{"formula": "V6IrAu", "sg": "Pm-3, No. 200", "xc": "r²SCAN", "V/N [Å³ per atom]": 13.8}
{"formula": "chalcopyrite magnesium silicon phosphide", "sg": "I-42d, No. 122", "xc": "HSEsol", "V/N [Å³ per atom]": 20.5, "experiment": "volume = 20.65 Å³/atom (diffraction)"}
{"formula": "BaNbNO2", "sg": "P4mm, No. 99", "xc": "PBEsol", "V/N [Å³ per atom]": 14.1}
{"formula": "antiperovskite La3AlC", "xc": "SCAN+rVV10", "V/N [Å³ per atom]": 28.0}
{"formula": "CuIn", "sg": "P6_3/mmc, No. 194", "case": "+3% strain applied along the [1-100] axis", "xc": "LDA", "V/N [Å³ per atom]": 17.5}
{"formula": "Ga4BP5", "sg": "R3m", "xc": "GFN1-xTB (tight binding)", "V/N [Å³ per atom]": 20.5}
{"formula": "RbCrS2", "sg": "R3m", "case": "+1% biaxial strain in the (10-10) plane", "xc": "LDA", "V/N [Å³ per atom]": 20.2}
{"formula": "Cs4Sn4Br5Cl7", "sg": "Pm, No. 6", "xc": "r²SCAN", "V/N [Å³ per atom]": 34.7}